Computed values

Q: What does MACE-MPA-0 (machine-learned potential) give for MnFeCo4Ga2 (R3m) (R3m order with 75% unlike pairs)?
A: The G<sub>VRH</sub> is 89.55 GPa, the polycrystalline Young's modulus (Hill) is 230.7 GPa, the maximum zone-centre vibrational frequency of the computational cell is 252.7 cm⁻¹, the total energy with respect to the R-3m configuration with 100% unlike-atom pairs is 31.10 meV/atom, the ν<sub>VRH</sub> is 0.288 and the longitudinal sound velocity v<sub>l</sub> (polycrystalline) is 5.952 km s⁻¹.

Q: What does hybrid DFT (HSE06) give for Ta<sub>3</sub>VCo<sub>2</sub> (Fmm2) (+1% uniaxial strain along [001])?
A: The calculated energy band gap is 0.00 eV.

Q: What does HSEsol+SOC give for SrSiCl<sub>6</sub> (Fm-3m)?
A: The calculated energy band gap is 3.97 eV.

Q: What does TPSS give for Nb<sub>2</sub>Ru<sub>3</sub> (I4/mmm)?
A: The calculated energy band gap is 0.00 eV.
In experiments on Nb2Ru3 (phase not stated), the band gap is 0 eV (a metal, no gap).

Q: What does MACE-MPA-0 (machine-learned potential) give for Cd2SiO4 (I4/mmm) (on the lattice of Ca2SiO4)?
A: The C<sub>44</sub> is 71.55 GPa, the ν<sub>VRH</sub> is 0.314, the longitudinal sound velocity v<sub>l</sub> (polycrystalline) is 6.060 km s⁻¹, the shear sound speed (polycrystalline) is 3.155 km s⁻¹ and the Debye temperature from elastic constants is 473.7 K.

Task: estimate the LAK result for V<sub>3</sub>Ir<sub>2</sub> (P4/mmm).
Answer: D(E) averaged from about 0.2 eV below to about 0.2 eV above E<sub>F</sub> 0.943 states/eV per atom

Task: estimate the DFT (r2SCAN) result for NpSi<sub>3</sub> (P4/mmm) (+1.6% biaxial strain in the (001) plane).
Answer: magnetization M 0.00 Bohr magnetons per atom

Task: estimate the DFT (PBEsol) result for NiAgGa4 (P4/mmm) (-2% uniaxial strain along [001]).
Answer: volume per atom 16.6 Å3/atom

Task: estimate the DFT (PBEsol) result for CoNiV<sub>2</sub>Sb<sub>4</sub> (P-31m).
Answer: formation energy from the elements -0.09 eV atom⁻¹

Q: What does r²SCAN+rVV10 give for CdHgSeTe (R3m)?
A: The formation energy from the elements is -0.37 eV atom⁻¹.

Q: What does AM05 give for MgZnGeO<sub>4</sub> (Cm) (remark: doubtful)?
A: The m<sub>h</sub>* (harmonic average over directions) is 1.688 m_e.

Task: estimate the PBEsol+DMFT result for SrRuO<sub>3</sub> (P6<sub>3</sub>mc) (at 15 GPa).
Answer: largest persistent d-electron local moment in the paramagnet 0.628 μB, largest instantaneous d-shell magnetic moment 1.605 μB and mass enhancement m*/m 1.740

Task: estimate the DFT (PBEsol) result for Nb<sub>3</sub>TiGe<sub>2</sub>Sn<sub>2</sub> (P3m1).
Answer: C<sub>33</sub> 181.8 GPa, C<sub>44</sub> 126.8 GPa, ν<sub>VRH</sub> 0.322, longitudinal sound velocity v<sub>l</sub> (polycrystalline) 5.106 km s⁻¹, shear sound speed (polycrystalline) 2.618 km s⁻¹ and Debye temperature from elastic constants 326.3 K

Q: What does DFT (r2SCAN) give for ordered ZnSe<sub>0.2</sub>Te<sub>0.8</sub> (I-4)?
A: The formation energy from the elements is -0.61 eV atom⁻¹.

Q: What does rev-vdW-DF2 give for rhombohedral Se (R-3) (at 4.5 GPa)?
A: The volume per atom is 22.3 Å3/atom.
Experimentally, Se (R-3) at ambient pressure has a volume of 27.51 Å³/atom (diffraction).

Task: estimate the DFT (LDA) result for CaAs (P6<sub>3</sub>/mmc) (started as wurtzite).
Answer: formation energy from the elements -0.59 eV atom⁻¹

Q: What does DFT (LDA) give for Cu2SnS3 (P-3m1)?
A: The D(E) averaged from about 0.2 eV below to about 0.2 eV above E<sub>F</sub> is 0.539 states/eV per atom.

Task: estimate the hybrid DFT (HSE06) result for TlVBr<sub>6</sub> (F-43m).
Answer: formation energy from the elements -0.80 eV atom⁻¹

Q: What does DFT (r2SCAN) give for KLaZrSnO<sub>6</sub> (I-4) (+2% biaxial strain in the (110) plane)?
A: The volume per atom is 14.0 Å3/atom.

Q: What does hybrid DFT (HSE06) give for Ba<sub>4</sub>YSbO<sub>8</sub> (Cmmm)?
A: The formation energy from the elements is -2.78 eV atom⁻¹.

Q: What does CAM-B3LYP give for Cs<sub>2</sub>NaLi<sub>2</sub>Br<sub>5</sub> (P1) (Cm order) (remark: doubtful: it includes the strain energy of another functional's geometry)?
A: The ΔE relative to the C2/m configuration is 36.84 meV/atom.

Q: What does r²SCAN+D3(BJ) give for InBP<sub>2</sub> (P-4m2)?
A: The formation energy from the elements is -0.03 eV atom⁻¹.

Task: estimate the r²SCAN+D4 result for InGa3Al3As7 (R3m) (-2.25% biaxial strain in the (0001) plane, other dimensions held).
Answer: average electron effective mass 0.10 m_e

Q: What does DFT (PBEsol) give for ordered Pb2Cu2Te0.5S0.5Se2 (P-1, No. 2) (-1.2% biaxial strain in the (100) plane)?
A: The energy relative to the unstrained structure is 1.017 meV/atom and the mean biaxial stress (tension positive) is -0.573 GPa.